First-principles data

| Crystal | Space group | Case | Functional | Volume [Å³/atom] | experimental value |
|---|---|---|---|---|---|
| Ti2Mn3Co | R-3m | - | DFT-r2SCAN | 14.1 | - |
| orthorhombic TiNbSn2 | Pmm2 | - | DFT-r2SCAN | 20.3 | - |
| orthorhombic Ni5Ga6 | Immm | - | DFT-r2SCAN | 12.6 | - |
| monoclinic AgTaSb2S6 | P21/c | - | r2SCAN+rVV10 | 22.7 | - |
| orthorhombic dilithium cuprate (Li2CuO2) | Immm | - | r2SCAN+U | 9.7 | volume 9.62 Å³/atom (diffraction) |
| NaBaAsO4 | P3m1 | - | DFT-HSE06 | 15.4 | - |
| Sc2Se3 | Immm | - | r2SCAN+rVV10 | 24.1 | - |
| PtV2Te3 | R-3m | - | r2SCAN+rVV10 | 22.8 | - |
| tetragonal Ta3Mo3C | P4/nmm | - | DFT-r2SCAN | 15.2 | - |
| trigonal In2SnO2 | P3m1 | - | r2SCAN+rVV10 | 18.2 | - |
| hexagonal Cu3In | P63/mmc | spin-restricted | DFT-r2SCAN | 13.8 | - |
| monoclinic Ni3Pd13Te2 | C2/m | - | DFT-PBEsol | 14.7 | - |